DFT results

r²SCAN gives rhombohedral KAlH3 [R-3m] a mean atomic volume of 20.2 Å^3/atom.
r²SCAN gives MgNi2H6 [P6/mmm] a mean atomic volume of 7.1 Å^3/atom.
r²SCAN predicts that AgCrSe2 [Fd-3m] has a largest atom-resolved magnetic moment of 3.06 μB, a μ_0M_s of 0.44 T and an energy of the lowest non-ferromagnetic order relative to the ferromagnetic state of 6 meV per magnetic atom. When AgCrSe2 (R3m) is measured, the ordered moment is 2.55 μB (for Cr, powder neutron diffraction). When AgCrSe2 (hexagonal delafossite-type, polar R3m) is measured, the saturation moment per atom is 0.7 μB (single crystal, in a saturating field, pulsed-field magnetization).
r²SCAN predicts that hexagonal Ti3Pd3SiP2 [P-62m] has a D_calc of 7.08 g/cm^3, a signed distance to the hull of all other phases (positive above) of 43 meV/atom, an energy of cohesion of 5.15 eV per atom and a DOS(EF) of 0.62 per eV per atom.